Computed values

| Compound | Space group | Theory | Remark | Volume [Å³ per atom] | measured |
|---|---|---|---|---|---|
| MgPb₃S₂Se₂ | R3̄m, No. 166 | HSE06 hybrid DFT | - | 25.6 | - |
| platinum | I4/mmm, No. 139 | DFT (PBEsol) | - | 15.2 | Pt (Fm-3m): volume = 15.09 Å³/atom (diffraction) |
| Zr6C4NO | C2/m | MACE-MPA-0 (machine-learned potential) | - | 12.9 | - |
| Zr2PdS6 | P-1 | PET-MAD-S 1.6 (machine-learned potential) | doubtful: it relaxed to a cell whose proportions differ from the given one's by over 8% | 22.4 | - |
| Au2Cu3AgIn8 | P1 | DFT (PBEsol) | - | 20.2 | - |
| AuBr₄K₂ | P4/mmm, No. 123 | vdW-DF3-opt1 | - | 31.9 | - |
| Ag₄Cu | P4/mmm, No. 123 | r2SCAN meta-GGA | - | 16.1 | - |
| As₂SSc₃ | C2/m, No. 12 | DFT-LDA | - | 18.4 | - |